DFT results

crystal	space group	system	functional	remark	result	observed
Sc₃NiCu₂	Cmmm, no. 65	+1.5% biaxial strain in the (001) plane	r2SCAN+rVV10	-	calculated band gap 0.00 eV	-
CaO₃	Aea2, no. 41	-	GGA-PBEsol	without LO-TO splitting	top optical phonon 923 cm-1	-
IrCo4	R-3m	-	GGA-PBEsol	-	transverse speed of sound in a polycrystal 3.230 km/s; elastic Debye temperature 475.3 K	-
hexagonal close-packed Al	-	-	EAM (force field)	-	volume 16.8 Å³/atom	Al (Fm-3m): volume = 16.60 Å³/atom (diffraction)
TaAg2In	F-43m	-	rMS-RPBEl	-	density of states within about 0.2 eV of the Fermi level 0.629 states/eV per atom; mean Fermi velocity 3.190 10⁵ m/s	-
ordered BeSe₀.₅Te₀.₅	P-4m2, no. 115	-	MACE-MPA-0 (machine-learned potential)	-	volume 20.3 Å³/atom	-
Nb₂SnS₃Se₃	P3m1, no. 156	-	HSE06+D3(BJ)	doubtful: it includes the strain energy of another functional's geometry	energy of formation -0.82 eV/atom	-
PdSn	P63/mmc	on the lattice of AuSn	SG4	-	density of states within about 0.2 eV of the Fermi level 0.511 states/eV per atom; mean Fermi velocity 8.064 10⁵ m/s	-
Ba₂CoO₃	Immm, no. 71	-	PBEsol+SOC	-	net moment 0.26 μB/atom	-
Ta₂CuRuNi₂Ga₂	C222, no. 21	-	LDA	-	density of states within about 0.2 eV of the Fermi level 0.516 states/eV per atom	-
Na2PtI6	R-3	+3% uniaxial strain along [11-20]	r²SCAN	-	calculated band gap 1.17 eV	-
KGaSbH	R3m, no. 160	-	r²SCAN	-	mean electronic relative permittivity 7.650; long-wavelength refractive index (mean over directions) 2.766	-
In₂TiF₆	C2/m, no. 12	-	SCAN+rVV10	-	hole mass (harmonic mean over directions) 0.723 m_e	-
ScGaAlN₃	P3m1, no. 156	+1% uniaxial strain along [1-100]	GGA-PBEsol	-	calculated band gap 1.26 eV	-
ZrS₂	R-3m, no. 166	at 1.5 GPa	PET-OMAD-S+D3(BJ) (machine-learned potential)	-	lowest optical phonon at the zone centre (negative if imaginary) 171.4 cm⁻¹	-
SrPdP	P63/mmc	-	GGA-PBEsol	-	volume 21.4 Å³/atom	-